We ran r2SCAN+rVV10 on Sn2TiS3Se3 in P3m1 (at 1 GPa) (remark: without LO-TO splitting) and found that its top zone-centre optical mode is 350 1/cm.
We ran PBEsol on Pb3CdS4 in C2/m (remark: without LO-TO splitting) and found that its top zone-centre optical mode is 246 1/cm.
We ran r2SCAN on LaAuS2 in Pmma (remark: without LO-TO splitting) and found that its top zone-centre optical mode is 336 1/cm.
We ran PBEsol on ordered Hg0.2Zn0.8Te in P3m1 (remark: without LO-TO splitting) and found that its top zone-centre optical mode is 199 1/cm.
We ran PET-OMat-S (machine-learned potential) on Ga2AlBP4 in P-42m (remark: without LO-TO splitting) and found that its top zone-centre optical mode is 577 1/cm.
When Al3P2As in Imm2 is calculated with PBEsol (remark: without LO-TO splitting), the top zone-centre optical mode is 432 1/cm.
We ran optB88-vdW on 3R-niobium disulfide in R3m (+2.25% shear deformation between [11-20] and [1-100]) (remark: without LO-TO splitting) and found that its top zone-centre optical mode is 376 1/cm. When unstrained NbS2 (3-layer polytype, R3m) is measured, the highest zone-centre phonon is 450 cm⁻¹ (Raman spectroscopy).
When MgRh2B2 in I4/mmm is calculated with PBEsol (remark: without LO-TO splitting), the top zone-centre optical mode is 627 1/cm.
We ran PBEsol on strontium peroxide in Immm (at 10 GPa) (remark: without LO-TO splitting) and found that its top zone-centre optical mode is 931 1/cm. Experiment gives SrO2 (I4/mmm) at ambient pressure a highest zone-centre phonon of 865 cm⁻¹ (powder, Raman).
When MoTlOCl4 in C2 (-0.75% biaxial strain in the (100) plane) is calculated with rVV10 (remark: without LO-TO splitting), the top zone-centre optical mode is 825 1/cm.
When MgAg2SiSe4 in I-42m (uniaxial [001] strain of -1.5%) is calculated with PET-MAD-S 1.6 (machine-learned potential) (remark: without LO-TO splitting), the top zone-centre optical mode is 405 1/cm.
When PdPtSi in F-43m is calculated with vdW-DF3-opt2 (remark: without LO-TO splitting), the top zone-centre optical mode is 320 1/cm.
We ran MACE-MPA-0 (machine-learned potential) on Ag2HgGeSe4 in I-4 (remark: without LO-TO splitting) and found that its top zone-centre optical mode is 221 1/cm.
When orthorhombic ZnGeN2 in Pna21 (+0.75% biaxial strain in the (001) plane) is calculated with r2SCAN (remark: without LO-TO splitting), the top zone-centre optical mode is 778 1/cm. Experimentally, unstrained ZnGeN2 (Pna21) has a highest zone-centre phonon of 785.9 cm⁻¹ (single crystal, polarized micro-Raman).
We ran PET-OMat-S (machine-learned potential) on Y4AgAl3 in I4/mmm (remark: without LO-TO splitting) and found that its top zone-centre optical mode is 258 1/cm.
We ran PBEsol on Ba2MnH7 in Cm (remark: without LO-TO splitting) and found that its top zone-centre optical mode is 1934 1/cm.
We ran PBEsol on silver aluminum telluride in P4_2/m (remark: without LO-TO splitting) and found that its top zone-centre optical mode is 355 1/cm.
When Cd3S2Se in R3m is calculated with PBEsol (remark: without LO-TO splitting), the top zone-centre optical mode is 291 1/cm.
We ran r2SCAN on Li5Ag3 in Cmmm (remark: without LO-TO splitting) and found that its top zone-centre optical mode is 409 1/cm.
When NiCuN in P4/nmm (at 12 GPa) is calculated with CHGNet 0.3.0 (machine-learned potential) (remark: without LO-TO splitting), the top zone-centre optical mode is 529 1/cm.
When ordered Cd0.5Zn0.5O in Pmc2_1 is calculated with PBEsol (remark: without LO-TO splitting), the top zone-centre optical mode is 522 1/cm.
We ran GFN1-xTB (tight binding) on PbSi4C5 in I-4 (remark: without LO-TO splitting) and found that its top zone-centre optical mode is 743 1/cm.
When TaAuZn2 in Fm-3m is calculated with HSE06 (remark: without LO-TO splitting), the top zone-centre optical mode is 189 1/cm.
We ran HSE06 on Zr3Mo in Immm (remark: without LO-TO splitting) and found that its top zone-centre optical mode is 206 1/cm.
We ran optPBE-vdW on thorium nitride fluoride in R-3m ((0001) in-plane biaxial strain of +2.25%) (remark: without LO-TO splitting) and found that its top zone-centre optical mode is 554 1/cm.
When indium monoselenide in C2/m is calculated with HSE06+D3(BJ) (remark: without LO-TO splitting), the top zone-centre optical mode is 241 1/cm. In experiments on InSe (gamma (layered), R3m), the highest zone-centre phonon is 227 cm⁻¹ (Raman).
When YNbSi in P4/nmm is calculated with PET-OMat-S (machine-learned potential) (remark: without LO-TO splitting), the top zone-centre optical mode is 298 1/cm.
We ran PET-MAD-S 1.6 (machine-learned potential) on NiAs-type titanium monoselenide ((11-20) in-plane biaxial strain of +1%) (remark: without LO-TO splitting) and found that its top zone-centre optical mode is 285 1/cm.
When ordered Hf0.25Zr0.75Ag2 in Immm (cell parameters taken from HfZr3Pd8) is calculated with PBEsol (remark: without LO-TO splitting), the top zone-centre optical mode is 240 1/cm.
We ran HSE06 on Li5Ni in P-62m (cell parameters taken from Li5Pd) (remark: without LO-TO splitting) and found that its top zone-centre optical mode is 415 1/cm.
We ran HSE06 on TaZnGaSi in I-4m2 (remark: without LO-TO splitting) and found that its top zone-centre optical mode is 323 1/cm.
When tantalum dioxide in P-3m1 is calculated with r2SCAN+D3(BJ) (remark: without LO-TO splitting), the top zone-centre optical mode is 598 1/cm.